DFT (PBE) predicts that chalcopyrite CdSnAs2 (I-42d) has a volume per atom of 29.3 A^3/atom. PET-OMat-S (machine-learned potential) predicts that the iron nickel phosphide FeNiP (No. 6) (ε_biax = +1% in the (010) plane) has a strain energy of 2.099 meV per atom and an average in-plane stress (tensile positive) of 2.951 GPa. r2SCAN meta-GGA predicts that the tin tungsten telluride SnWTe8 (No. 89) (at the lattice parameters of TiWTe8) has a DOS within ~0.2 eV of EF of 0.681 states/eV per atom. DFT (PBE) gives the hafnium nickel silicide HfNiSi2 (No. 31) ([100] axis strained uniaxially by -0.75%) a cell parameter a of 3.837 Å, a unit-cell parameter b of 5.718 Å, a unit-cell edge length c of 5.178 Å, a mass density of 8.576 g cm⁻³, an average nearest-neighbor distance of 2.457 Å and a shortest Ni–neighbor distance in the first coordination shell of 2.367 Å. MACE-MPA-0 (machine-learned potential) predicts that KBaZrNbO6 (No. 216) has a bulk elastic modulus of 155 GPa. DFT (PBEsol) gives Ti2CN (P4/mmm) a minimum optical phonon frequency ω_min at the Γ point (imaginary modes negative) of 297.6 cm-1. DFT (PBEsol) predicts that TeMoO6 (No. 191) (remark: doubtful: the gap is so narrow that the bands may be crossed or inverted) has a calculated electronic band gap of 0.03 eV. DFT (PBEsol) predicts that the magnesium zinc oxide Mg2Zn3O5 (No. 44) (ε_biax = +1.5% in the (010) plane) has a volume per atom of 12.1 A^3/atom. revPBE predicts that intermetallic FePt9 (No. 187) has a DOS within ~0.2 eV of EF of 1.511 states/eV per atom, a spin polarisation near the Fermi level of -2.09 % and a maximum spin magnetic moment on a single atom of 3.023 μ_B. PBE+D3(BJ) predicts that the molybdenum platinum sulfide MoPtS4 (No. 10) has a volume per atom of 17.9 A^3/atom. r2SCAN meta-GGA predicts that a nanosheet of titanium bromide TiBr2 (ε = +2.4% along the shortest lattice translation, zero transverse strain) (remark: doubtful: the gap is so narrow that the bands may be inverted) has an electron effective mass of 1.82 m_e. DFT (PBEsol) gives the hafnium tungsten nitride HfWN2 (No. 156) a volume per atom of 12.9 A^3/atom. DFT (PBEsol) predicts that Sc2Sb2S3Te3 (No. 8) has an average distance from the Sc site to its 6 nearest neighbors of 2.825 Å. PBE+D3 gives CdZn3S2Se2 (P3m1) a volume per atom of 22.3 A^3/atom. r²SCAN+D3(BJ) gives the mercury fluoride HgF (No. 139) (remark: doubtful) a calculated electronic band gap of 1.49 eV. DFT (PBEsol) predicts that CuYOS (No. 160) has a mass density of 5.294 g cm⁻³, an average nearest-neighbor distance of 2.205 Å, a cell parameter a of 3.811 Å, a unit-cell edge length c of 15.00 Å and an average distance from the Y site to its 3 nearest neighbors of 2.209 Å. r2SCAN meta-GGA predicts that the barium lanthanum niobium oxide Ba2LaNbO6 (No. 12) (ε_biax = +0.75% in the (010) plane) has a strain energy of 1.144 meV per atom and an average in-plane stress (tensile positive) of 1.693 GPa. DFT (PBE) predicts that intermetallic RhCo4Ni2 (No. 160) (ε_biax = +3% in the (0001) plane) has a DOS within ~0.2 eV of EF of 1.310 states/eV per atom, a spin polarisation near the Fermi level of -67.56 %, a maximum spin magnetic moment on a single atom of 1.902 μ_B, a strain energy of 26.69 meV per atom and an average in-plane stress (tensile positive) of 11.36 GPa. DFT (PBEsol) predicts that rock-salt TiN (No. 225) ([110] axis strained uniaxially by +0.5%) (remark: without LO-TO splitting) has a top zone-centre optical mode of 538 cm-1. PBE+D3(BJ) predicts that ZrCl4 (P2/c) (+1.2% uniaxial strain along [100]) has a cell parameter a of 6.401 Å, a unit-cell parameter b of 7.379 Å, a unit-cell edge length c of 6.218 Å, a mass density of 2.794 g cm⁻³, an average nearest-neighbor distance of 2.396 Å and a shortest Zr–neighbor distance in the first coordination shell of 2.326 Å. As measured, ZrCl4 (P2/c) has a = 6.361, b = 7.407, c = 6.256 Å (X-ray diffraction, on the paper's own axes). As measured, unstrained ZrCl4 (monoclinic, P2/c) has a density of 2.8 g/cm³. revPBE predicts that hexagonal CuSe has an E_f of -0.02 eV per atom. Experiment gives it a formation enthalpy of -39.5 kJ/mol (298 K). rev-vdW-DF2 gives the tungsten chromium telluride WCrTe4 (No. 187) a volume per atom of 25.5 A^3/atom. revPBE predicts that WMoAl10 (P312) has a DOS within ~0.4 eV of EF of 0.185 states/eV per atom. AM05 predicts that HfZrTiN3 (Imm2) has a DOS within ~0.2 eV of EF of 0.375 states/eV per atom.